Calculated properties

ScAgP2S6 (P-31c, trigonal) / PBE+D3(BJ) / ΔEf: -0.8 eV atom⁻¹
titanium orthosilicate (C2, monoclinic) / GGA-PBEsol (remark: doubtful: it includes the strain energy of another functional's geometry) / ΔEf: -3.0 eV atom⁻¹
In3AlO6 (Cm, monoclinic) / GGA-PBE / ΔEf: -1.8 eV atom⁻¹
BaSiGe (I41md, tetragonal) / RPBE (remark: doubtful: it includes the strain energy of another functional's geometry) / ΔEf: -0.3 eV atom⁻¹
Al3GaO6 (R3, rhombohedral) / GGA-PBEsol (remark: doubtful: it includes the strain energy of another functional's geometry) / ΔEf: -2.8 eV atom⁻¹
GeBi2Te4 (R-3m, rhombohedral) / optB86b-vdW / ΔEf: -0.2 eV atom⁻¹; vs observed: formation enthalpy = -149.8 kJ/mol (powder, 298 K, EMF of concentration cells)
Cd2SSe (P4/mmm, tetragonal) / MACE-MPA-0 (machine-learned potential) / ΔEf: -0.5 eV atom⁻¹
Y2Al5In (I4/mmm) / PET-MAD-S 1.6 (machine-learned potential) / ΔEf: -0.4 eV atom⁻¹
sodium yttrium sulfide (R-3m, rhombohedral) / r²SCAN / ΔEf: -2.2 eV atom⁻¹
Pt2STe (R3m, rhombohedral) / MACE-MPA-0 (machine-learned potential) (remark: doubtful: it includes the strain energy of another functional's geometry) / ΔEf: -0.3 eV atom⁻¹
ZrTiSi2 (P21/m) / PW91 (remark: doubtful: it includes the strain energy of another functional's geometry) / ΔEf: -0.8 eV atom⁻¹
SnGeSe4 (P2/m, monoclinic), sheet, 1 layer / LDA (remark: doubtful: it includes the strain energy of another functional's geometry) / ΔEf: -0.2 eV atom⁻¹
zirconium ditelluride (P-3m1, trigonal), sheet, 1 layer / PBE+rVV10L (remark: doubtful: it includes the strain energy of another functional's geometry) / ΔEf: -0.8 eV atom⁻¹
SnSi2Ge3 (Cmc21, orthorhombic) / PET-OMAD-S (machine-learned potential) / ΔEf: 0.0 eV atom⁻¹
Zr3S2Se2Te2 (C2, monoclinic) / r²SCAN+rVV10 (remark: doubtful: it includes the strain energy of another functional's geometry) / ΔEf: -1.5 eV atom⁻¹
Sc3In2GaN6 (C2/m) / SevenNet-l3i5 (machine-learned potential) / ΔEf: -0.8 eV atom⁻¹
natisite-type lithium titanium silicate / MACE-MPA-0 (machine-learned potential) / ΔEf: -2.9 eV atom⁻¹
Sc4AsP3 (Pm-3m) / r²SCAN / ΔEf: -1.7 eV atom⁻¹
Ti3VO8 (Cm, monoclinic) / TPSS (remark: doubtful: it includes the strain energy of another functional's geometry) / ΔEf: -2.9 eV atom⁻¹
Na2TaVO6 (R3, rhombohedral) / LDA / ΔEf: -2.8 eV atom⁻¹
WReSe4 (Cm, monoclinic), sheet, 1 layer / optB88-vdW (remark: doubtful: it includes the strain energy of another functional's geometry) / ΔEf: -0.2 eV atom⁻¹
CdHgSSe (P3m1, trigonal) / MACE-MPA-0 (machine-learned potential) / ΔEf: -0.4 eV atom⁻¹
Ta2NbCo9 (P-3m1) / PET-OMat-S (machine-learned potential) / ΔEf: -0.2 eV atom⁻¹
Ta2Si3C5 (I-4m2, tetragonal) / MACE-MPA-0 (machine-learned potential) / ΔEf: 0.0 eV atom⁻¹
Ge2SbGaTe4Se (P3m1, trigonal) / r²SCAN (remark: doubtful: it includes the strain energy of another functional's geometry) / ΔEf: -0.1 eV atom⁻¹
InGa2Al2Sb5 (Imm2, orthorhombic) / GGA-PBE / ΔEf: -0.2 eV atom⁻¹
C3Si (R3m, rhombohedral) / PW91 (remark: doubtful: it includes the strain energy of another functional's geometry) / ΔEf: 0.4 eV atom⁻¹
CdZn5S3O3 (P3m1, trigonal) / LDA / ΔEf: -1.1 eV atom⁻¹
ScTaRu2 (Fm-3m, cubic) / PET-MAD-S 1.6 (machine-learned potential) / ΔEf: -0.7 eV atom⁻¹
VCoNiSi3 (R3m, rhombohedral) / PET-OMat-S (machine-learned potential) / ΔEf: -0.4 eV atom⁻¹
Pt3SeS5 (R3, rhombohedral), sheet, 1 layer / LDA (remark: doubtful: it includes the strain energy of another functional's geometry) / ΔEf: -0.4 eV atom⁻¹
Sn3Se2Te (P-3m1, trigonal) / GGA-PBE / ΔEf: -0.4 eV atom⁻¹